1. Ni$_{7}$Co$_{4}$Fe (P-1): HSE D(E) averaged from about 0.4 eV below to about 0.4 eV above E$_{F}$ 0.276 states/eV per atom, spin polarisation of the electronic states near the Fermi level -20.42 %, maximum spin magnetic moment on a single atom 3.358 μB
2. Mg4ScZn5 (P4/mmm), neutral Sc vacancy, 40-atom cell, from the pure elements: r²SCAN (remark: doubtful) defect formation energy 1.67 eV
3. zinc blende mercuric selenide, rhenium substitutional on mercury (Re$_{\mathrm{Hg}}$), 1 in 16: r2SCAN+rVV10 (remark: doubtful) ΔE$_{sub}$ 2.61 eV
4. (1 0 0)-oriented Mg$_{5}$S$_{4}$Se surface (I4/mmm), 7.4 Å film: LDA ionisation energy 4.80 eV
5. VMo$_{3}$S$_{6}$Se$_{2}$ (Pm): r2SCAN+D3(BJ) D(E) averaged from about 0.4 eV below to about 0.4 eV above E$_{F}$ 0.302 states/eV per atom
6. Rh (Fm-3m): GGA-PBEsol D(E) averaged from about 0.4 eV below to about 0.4 eV above E$_{F}$ 1.371 states/eV per atom
7. (11-20)-oriented CuAg$_{3}$ surface (P-6m2), 4.2 Å film: HSE D(E) averaged from about 0.2 eV below to about 0.2 eV above E$_{F}$ 0.238 states/eV per atom
8. MgLi$_{2}$GeS$_{4}$ (I-4), neutral sulfur antisite on the germanium site (S$_{\mathrm{Ge}}$), 32-atom cell: r²SCAN calculated maximum bandgap in the neighbourhood of the Fermi energy 1.100 eV, calculated E$_{LUMO}$ − E$_{HOMO}$ 1.100 eV
9. (1 1 0)-oriented InLiK$_{2}$As$_{2}$ surface (Cmce), 14.8 Å film: PBEsol+D3(BJ) (remark: doubtful: it includes the strain energy of another functional's geometry) surface energy σ 0.77 J m⁻²
10. TiAg$_{3}$NaTe$_{4}$ (P-43m), magnesium substitutional on silver (Mg$_{\mathrm{Ag}}$), 1 in 12: r2SCAN+rVV10 total spin magnetic moment of the cell 1 μB, maximum spin magnetic moment on a single atom 0.539 μB
11. Y$_{4}$Ba$_{3}$O$_{9}$ (R3): HSE calculated maximum bandgap in the neighbourhood of the Fermi energy 4.943 eV, calculated E$_{LUMO}$ − E$_{HOMO}$ 4.943 eV; vs experimental value: band gap = 5.59 eV (powder, diffuse reflectance)
12. PtPd8Sn2 (Immm), (001) surface, 5.9 Å film: MACE-MPA-0 (machine-learned potential) surface energy σ 1.27 J m⁻²
13. CaPdIn2, (001) film, about 8 Å thick, with Sn for the outermost In: r²SCAN work function Φ 4.31 eV
14. rock salt indium(III) arsenide, platinum substitutional on indium (Pt$_{\mathrm{In}}$), 1 in 16: HSE (remark: doubtful) ΔE$_{sub}$ -0.96 eV
15. Zr4NbC4, (001) film, about 9 Å thick (on the ordered crystal's own axes): optB88-vdW D(E) averaged from about 0.2 eV below to about 0.2 eV above E$_{F}$ 0.421 states/eV per atom
16. AuK$_{3}$Se$_{2}$ (R-3c): r²SCAN calculated maximum bandgap in the neighbourhood of the Fermi energy 2.529 eV, calculated E$_{LUMO}$ − E$_{HOMO}$ 2.529 eV
17. EuCd2Sb2 (P-3m1), (0001) surface, 7.4 Å film: HSE (remark: doubtful: it includes the strain energy of another functional's geometry) surface energy σ 0.36 J m⁻²
18. Al$_{3}$Pd$_{2}$RhHf$_{3}$, (10-10) film, about 12 Å thick (on the ordered crystal's own axes), with Li for the outermost Pd: HSE work function Φ 3.57 eV
19. (0 0 1)-oriented CuZr$_{4}$Se$_{4}$S$_{4}$ surface (F-43m), 10.4 Å film: SevenNet-l3i5 (machine-learned potential) surface energy σ 0.40 J m⁻²
20. ZnMgS$_{2}$ (P3m1), gold substitutional on magnesium (Au$_{\mathrm{Mg}}$), 1 in 9: GGA-PBEsol total spin magnetic moment of the cell 0.998 μB, maximum spin magnetic moment on a single atom 0.247 μB
21. Pd$_{6}$CaAs$_{4}$ (P-6m2), neutral vacant palladium site (Va$_{\mathrm{Pd}}$) (11-fold site), 33-atom cell, from the pure elements: GGA-PBEsol defect formation energy 0.95 eV
22. ZnPt$_{2}$Ca (C2/m): GGA-PBEsol (remark: doubtful: it relaxed to a cell whose proportions differ from the given one's by over 8%) D(E) averaged from about 0.4 eV below to about 0.4 eV above E$_{F}$ 0.369 states/eV per atom
23. strontium sulphide, (001) film, about 15 Å thick, with Zn for the outermost Sr: GGA-PBEsol average nearest-neighbor distance ⟨d$_{NN}$⟩ 2.659 Å, vertical distance between the top and bottom atoms 11.67 Å, nearest-neighbor distance between a substituted site and the rest of the film 2.370 Å
24. Zn$_{5}$PdSc$_{2}$ (P2$_{1}$/m): HSE D(E) averaged from about 0.4 eV below to about 0.4 eV above E$_{F}$ 0.362 states/eV per atom